TaReSi4 (C2/m) by PBE -> computed bandgap 0.00 eV
W₃S₅Te (Cm) by PBEsol -> computed bandgap 0.70 eV
CdI2-type stannic selenide, two-dimensional (2D) nanosheet, 3-layer-thick film by PBE+D3(BJ) -> computed bandgap 0.64 eV [experimental value: bulk SnSe2 (P-3m1): band gap 1.31 eV (indirect absorption edge at 5-300 K)]
GeSSe (P2₁/m), two-dimensional (2D) nanosheet, 1L by vdW-DF-cx (remark: doubtful: the gap is so narrow that the bands may be crossed or inverted) -> computed bandgap 0.09 eV
GaAl₅PSb₂As₃ (Pm) by HSE06@PBE -> computed bandgap 1.21 eV
Ga2SeS (R3m), sheet, 2 layers by HSE06@PBE -> computed bandgap 2.33 eV
Hf₂TaC₃ (Immm) by rev-vdW-DF2 -> computed bandgap 0.00 eV
MgCdI₄ (C2/m), two-dimensional (2D) nanosheet, 1L by PBE0@PBE -> computed bandgap 3.98 eV
TaNbBi2 (Imm2), (010) surface, 7.8 Å film by HSE06 (remark: doubtful: the step to a band edge, which was taken from another method's bands, may not hold here) -> computed bandgap 0.00 eV
aluminium oxide (Al₂O₃) (R3m), (11-20) surface plane, thickness t = 10.6 Å by PBEsol -> computed bandgap 3.25 eV [experimental value: bulk Al2O3 (phase not stated): band gap 8.8 eV (direct)]
Al2NP (P3m1), (11-20) surface, 3.5 Å film by PBE -> computed bandgap 2.63 eV
In₂SeS (R3m) by PBE0@PBE -> computed bandgap 1.57 eV
Ta₂NbGe₆ (0 0 1) (C222), thickness t = 13.5 Å by PBEsol -> computed bandgap 0.00 eV
HfZrTiSiO₈ (Imm2) by HSE06 -> computed bandgap 3.83 eV
TeSe (C2) by PBEsol (remark: doubtful: the gap is so narrow that the bands may be crossed or inverted) -> computed bandgap 0.07 eV [experimental value: Se0.5Te0.5 (alloy, P3121): optical gap 0.75 eV (approximate, nominal composition, optical absorption)]
Zn₂SeTe (P3m1) by PBE -> computed bandgap 0.45 eV [experimental value: ZnSe0.5Te0.5 (alloy, F-43m): band gap 2.12 eV]
CdHgBe₂S₄ (P3m1) by PBE0@PBE -> computed bandgap 2.62 eV
TiMoCo₂Si₂ (1 0 0) (Pmn2₁), thickness t = 7.2 Å by PBE -> computed bandgap 0.00 eV
CdZn₂Se₃ (11-20) (P3m1), thickness t = 4.0 Å by HSE06@PBE -> computed bandgap 3.19 eV
Mg₂SnGeN₄ (Pc) by HSEsol -> computed bandgap 2.79 eV
Cd4Te3Se (P-43m) by HSEsol -> computed bandgap 1.20 eV
stannic sulfide (SnS₂) (Fd-3m), (0 0 1) surface plane, thickness t = 5.3 Å by HSE06@PBE -> computed bandgap 2.08 eV [experimental value: SnS2 (P-3m1): band gap 2.22 eV (single crystal, n-type, grown by chlorine vapor transport)]
fcc cobalt metal (1 1 1), thickness t = 16.0 Å by revPBE -> computed bandgap 0.00 eV [experimental value: bulk Co (A1, Fm-3m): band gap 0 eV (metallic, no gap)]
antifluorite dicalcium silicide by HSE06@PBE -> computed bandgap 1.11 eV [experimental value: Ca2Si (Pnma): band gap 0.9 eV (298 K)]
CdHgTe₂ (11-20) (P3m1), thickness t = 9.1 Å by LDA -> computed bandgap 1.15 eV
RuSe2 (Pa-3), (001) surface, 5.9 Å film by HSE06@PBE -> computed bandgap 1.20 eV [experimental value: bulk RuSe2 (Pa-3): optical gap 1.0 eV (300 K, direct)]
silver hydrogen difluoride (AgHF₂) (R-3m), (10-10) surface plane, thickness t = 7.8 Å by r2SCAN -> computed bandgap 0.47 eV
boron nitride (BN) (P-6m2), two-dimensional (2D) nanosheet, 2-layer-thick film by LDA -> computed bandgap 4.33 eV [experimental value: BN (P-6m2): optical gap 5.83 eV (film, 1 layer, UV-vis absorption)]
Mo₃InTe₃ (0001) (P6₃/m), thickness t = 9.2 Å by HSEsol -> computed bandgap 0.45 eV [experimental value: bulk Mo3InTe3 (P63/m): band gap 0 eV (a metal, no gap)]
2H-aluminum monophosphide (10-10), thickness t = 16.7 Å by HSE06@PBE -> computed bandgap 2.56 eV [experimental value: bulk AlP (F-43m): band gap 2.45 eV (300 K, indirect)]
Bi₃AsSe₆ (Cm) by PBE+D3(BJ) -> computed bandgap 0.26 eV
lanthanum disilicide (LaSi₂) (Fddd) by PBE -> computed bandgap 0.00 eV [experimental value: LaSi2 (tetragonal, I41/amd): band gap 0 eV (a metal, no gap)]